## BeAl2GeN4 in I-4
DFT-r2SCAN results
optical dielectric constant: 4.56
minimum optical phonon frequency at q = 0: 305 cm⁻¹
highest phonon frequency at Γ with the non-analytical term correction: 912 cm⁻¹
mean wavenumber of the polar vibrational modes: 611 cm⁻¹

## ordered PbZr0.75Ti0.25O3 in Cm
DFT-HSE06 results
optical dielectric constant: 5.20
minimum optical phonon frequency at q = 0: 34 cm⁻¹
highest phonon frequency at Γ with the non-analytical term correction: 745 cm⁻¹

## La2Ag2Ti3O10 in I4/mmm
DFT-r2SCAN results
optical dielectric constant: 5.58
minimum optical phonon frequency at q = 0: 12 cm⁻¹
highest phonon frequency at Γ with the non-analytical term correction: 866 cm⁻¹

## V2Mo2O11 in C2/m
r2SCAN+U results
optical dielectric constant: 5.70
minimum optical vibrational frequency: -157 cm⁻¹
highest phonon frequency at Γ with the non-analytical term correction: 1077 cm⁻¹
greatest of the three principal refractive indices: 2.59
maximum principal value of the molybdenum Born effective charge tensor: 11.51 e

## Ba2Hg(BO3)2 in Pbca
r2SCAN0 results
optical dielectric constant: 2.74
minimum optical phonon frequency at q = 0: 24 cm⁻¹
highest phonon frequency at Γ with the non-analytical term correction: 1438 cm⁻¹

## SrSm2Se4 in I-42d
HSEsol results
optical dielectric constant: 7.78
minimum optical phonon frequency at q = 0: 68 cm⁻¹
highest phonon frequency at Γ with the non-analytical term correction: 215 cm⁻¹

## Pb2Bi2Ti4O13 in Imm2
r2SCANh results
optical dielectric constant: 6.56
minimum optical phonon frequency at q = 0: -86 cm⁻¹
highest phonon frequency at Γ with the non-analytical term correction: 864 cm⁻¹

## Li2Ta2OSF8 in P4/n
r2SCANh results
optical dielectric constant: 2.55
minimum optical phonon frequency at q = 0: 31 cm⁻¹
highest phonon frequency at Γ with the non-analytical term correction: 997 cm⁻¹

## Na4Hf3O7(O2) in P2_12_12_1
r2SCAN0 results
optical dielectric constant: 2.99
minimum optical phonon frequency at q = 0: 36 cm⁻¹
highest phonon frequency at Γ with the non-analytical term correction: 1055 cm⁻¹

## Mg4FeO5 in P21/m
PBEsol+U results
optical dielectric constant: 3.52
minimum optical vibrational frequency: -52 cm⁻¹
highest phonon frequency at Γ with the non-analytical term correction: 679 cm⁻¹

## ordered ZnTe0.5S0.5 in Pna2_1
r2SCANh results
optical dielectric constant: 6.33
minimum optical phonon frequency at q = 0: 54 cm⁻¹
highest phonon frequency at Γ with the non-analytical term correction: 326 cm⁻¹

## GeSbSe2F in C2/m
HSE06+D3 results
optical dielectric constant: 10.20
minimum optical phonon frequency at q = 0: -130 cm⁻¹
highest phonon frequency at Γ with the non-analytical term correction: 372 cm⁻¹
Δn (in-plane): 0.677

## AcAlN2 in P2_12_12_1
DFT-r2SCAN results
optical dielectric constant: 6.21
minimum optical phonon frequency at q = 0: 59 cm⁻¹
highest phonon frequency at Γ with the non-analytical term correction: 791 cm⁻¹
mean wavenumber of the polar vibrational modes: 179 cm⁻¹

## NaTaO3 in R3c
DFT-r2SCAN results
optical dielectric constant: 4.60
minimum optical phonon frequency at q = 0: 77 cm⁻¹
highest phonon frequency at Γ with the non-analytical term correction: 953 cm⁻¹
mean wavenumber of the polar vibrational modes: 107 cm⁻¹

## Na2FeO4 in Cmcm
PBEsol+U results
optical dielectric constant: 3.46
minimum optical vibrational frequency: -40 cm⁻¹
highest phonon frequency at Γ with the non-analytical term correction: 916 cm⁻¹

## LaTaO4 in P2/c
DFT-r2SCAN results
optical dielectric constant: 4.34
minimum optical phonon frequency at q = 0: 102 cm⁻¹
highest phonon frequency at Γ with the non-analytical term correction: 817 cm⁻¹
lowest IR-active phonon frequency: 137 cm⁻¹
static birefringence: 1.04
experiment: LaTaO4 (monoclinic P21/c): electronic permittivity = 4.63 (ceramic, 300 K, infrared reflectivity fit)